Computed values

When Ti3Rh2IrAs3 in P3m1 is calculated with DFT-HSE06, the theoretical direct band gap is 2.03 eV. We ran r2SCAN+U+rVV10 on AlMo(OH)6 in #146 and found that its theoretical direct band gap is 4.33 eV. When Ag2ScInS4 in #166 is calculated with DFT-HSE06, the theoretical direct band gap is 1.68 eV. We ran DFT-HSE06 on ordered CsBa0.5Ca0.5Cl3 in #225 and found that its theoretical direct band gap is 6.26 eV, its calculated density is 2.92 g/cm^3 and its energy above the convex hull of competing phases is 39 meV per atom. We ran DFT-HSE06 on BaAu2S2 in #141 and found that its theoretical direct band gap is 2.49 eV. Measurements on it find an optical gap of 2.49 eV (at an unstated temperature). When ordered Ba0.5Ca0.5H3N in #6 is calculated with DFT-r2SCAN, the theoretical direct band gap is 3.42 eV. When CsVF3 in #166 is calculated with r2SCAN+U, the theoretical direct band gap is 3.38 eV. When Cs3ScSiS5 in #12 is calculated with DFT-HSE06, the theoretical direct band gap is 3.33 eV and the calculated density is 2.95 g/cm^3.